Calculated properties

BN in #42, +4.5% biaxial strain in the (010) plane, other dimensions held by HSE03 => calculated smallest direct gap 5.293 eV; vs experimental value: BN (hexagonal (layered), P63/mmc): smallest direct gap 6.42 eV (film, 300 K, photocurrent excitation spectroscopy)
wurtzite BeO in P63mc, +1.5% uniaxial strain along [0001] by GW (G0W0@PBE) => calculated smallest direct gap 10.18 eV; vs experimental value: unstrained BeO (wurtzite, P63mc): band gap 10.6 eV
MgY2S4 in #187, on the lattice of MgY2Se4 by HSE => calculated smallest direct gap 2.972 eV
ordered Ba0.5Sr0.5ZrO3 in #123 by HSE => calculated smallest direct gap 5.132 eV
ordered ZnS0.75Se0.25 in #156, +0.5% biaxial strain in the (0001) plane by GGA-PBEsol => calculated smallest direct gap 1.557 eV
alpha-Ga2O3 in R-3c, at 2 GPa by PBE+D3(BJ) => calculated smallest direct gap 3.087 eV; vs experimental value: Ga2O3 (α (corundum), R-3c) at ambient pressure: smallest direct gap 5.3 eV
ordered CuIn0.5Al0.5O2 in #12, +1% biaxial strain in the (001) plane by HSE => calculated smallest direct gap 2.561 eV
YSc2AlN4 in P2/m by LDA (remark: doubtful: the gap is so narrow that the bands may be crossed or inverted) => calculated smallest direct gap 0.079 eV
ordered GeS0.25Se0.25Te0.5 in #6 by HSE => calculated smallest direct gap 1.131 eV
CuBiNH in #160 by vdW-DF => calculated smallest direct gap 0.637 eV
ordered LiTa0.5Nb0.5O3 in #5, +1% biaxial strain in the (100) plane, other dimensions held by GGA-PBEsol => calculated smallest direct gap 3.871 eV
α-LiGaO2 by PBE0@PBE => calculated smallest direct gap 6.644 eV; vs experimental value: LiGaO2 (Pna21): band gap 5.2 eV
GeZr2TiO8 in #82 by GGA-PBEsol => calculated smallest direct gap 3.429 eV
Li8HfO6 in #148, +1.2% biaxial strain in the (0001) plane by GGA-PBEsol => calculated smallest direct gap 5.495 eV
WMo4S10 in Cm, +2% biaxial strain in the (100) plane by GFN1-xTB (tight binding) => calculated smallest direct gap 1.399 eV; vs experimental value: Mo0.8W0.2S2 (alloy, P63/mmc): optical gap 1.82 eV (monolayer, PL emission energy, photoluminescence)
Zn3S2Te in #156, +2% biaxial strain in the (0001) plane, other dimensions held by HSEsol => calculated smallest direct gap 1.268 eV
AlB3As4 in #215, -3% biaxial strain in the (001) plane by rSCAN => calculated smallest direct gap 0.802 eV
HfGeO4 in I-4m2, on the lattice of HfTiO4 by GGA-PBE => calculated smallest direct gap 2.888 eV
ordered In0.5Al0.5P in #31 by SCAN => calculated smallest direct gap 1.920 eV; vs experimental value: In0.5Al0.5P (zincblende random alloy, F-43m): smallest direct gap 2.6 eV (film, low-temperature optical absorption)
CsSb2Se4 in #2 by LDA => calculated smallest direct gap 1.174 eV
ZrOS in #216 by GW (G0W0@LDA) => calculated smallest direct gap 2.180 eV
Si2CO6 in #5 by LDA => calculated smallest direct gap 6.438 eV
ordered BeZn0.5Cd0.5O2 in #6, -0.5% uniaxial strain along [100] by GGA-PBEsol => calculated smallest direct gap 1.446 eV
ordered Zr0.25Ti0.75O2 in #8, at 10 GPa by HSE => calculated smallest direct gap 4.746 eV
ordered CdGe0.5Si0.5O3 in #146 by GW (G0W0@PBE) => calculated smallest direct gap 3.796 eV
BiAsSe2Te, two-dimensional structure, on the lattice of BiSbSe2Te by GGA-PBEsol => calculated smallest direct gap 1.045 eV
K2AgGaCl6 in Fm-3m by HSE06@PBE => calculated smallest direct gap 2.045 eV
Na5YSe2S2 in #4 by GGA-PBE => calculated smallest direct gap 2.747 eV
zinc-blende AgBr by GFN1-xTB (tight binding) => calculated smallest direct gap 2.607 eV; vs experimental value: AgBr (phase not stated): smallest direct gap 4.44 eV (4.2 K, exciton peak plus binding energy, optical absorption)
ordered Sn0.25Ge0.75O2 in #71 by LDA => calculated smallest direct gap 1.138 eV
SnTiS4 in #156, on the lattice of SnGeS4 by GW (G0W0@PBE) => calculated smallest direct gap 1.614 eV
TiSO5 in Pnma, +4.5% shear strain between [100] and [001] by r2SCAN+D3(BJ) => calculated smallest direct gap 2.506 eV